[r2SCAN] Re3RuO [P-3m1, no. 164]: net moment = 0.00 μB per atom
[the study of doping limits (r2SCAN, against HSE06's band edges)] NbO(PO4) [Pna21, no. 33]: n-type doping limit below the conduction-band bottom = -0.88 eV
[r2SCAN] Be5TiN4 [Pnnm, no. 58], neutral v_N: change of the net moment by a vacancy = 1 μB
[HSE06] PbCu16Be7Ge7SiSe32 [P-42m, no. 111]: calculated band gap = 0.95 eV
[PBEsol] orthorhombic LaYO3: net moment = 0.00 μB per atom
[r2SCAN, against HSE06's band edges] MgGa2O4 [P2/c, no. 13], H_i: defect's donor level, below the conduction-band bottom = 0.51 eV, defect's deepest level, from the nearer band edge = 0.51 eV, defect's acceptor level, above the valence-band top = 4.14 eV, formation energy of interstitial H⁺ at the valence-band top, from H2 gas = -1.64 eV
[r2SCAN+rVV10] Ca4PdO5 [I4/m, no. 87]: density = 4.41 g/cm³, energy above competing phases = 93 meV/atom, cohesive energy = 5.44 eV/atom
[r2SCAN+rVV10] CdAlSbSe [R3m, no. 160]: volume = 28.6 Å³ per atom
[r2SCAN] La4NiAg [F-43m], (111) surface, no spin: surface energy = 0.83 J/m²
[r2SCAN] Ca3PbO [P63/mmc, no. 194], (11-21) face: work function = 2.55 eV [expt.: Ca3PbO (Pm-3m): work function = 3.5 eV (single crystal, (001) face, UPS)]
[r2SCAN] TbPtSn [P-62m, no. 189], (11-21) face: adsorption energy of whole CH4 in r2SCAN = -0.26 eV
[RPA on RPBE's orbitals, for r2SCAN's lowest face] Ni2ZnGe [Fm-3m]: surface energy by the RPA = 1.29 J/m²